First-principles data

Ni (nickel), (0001) thin film, about 12 Å thick by LDA → work function 5.50 eV
NiSi2 (Fm-3m), (111) surface, 15.7 Å film by r2SCAN → work function 4.72 eV [experiment: NiSi2 (Fm-3m): work function = 5.03 eV]
body-centered cubic molybdenum, (110) face, 8.9 Å film by optB86b-vdW → work function 4.81 eV [experiment: work function = 4.95 eV ((110) face)]
PtSn4 (Ccce), (001) face, 6.4 Å film by PBE → work function 4.08 eV [experiment: PtSn4 (orthorhombic PtSn4, Ccce): work function = 4.7 eV (film, (010) face, photoemission secondary electron cut-off)]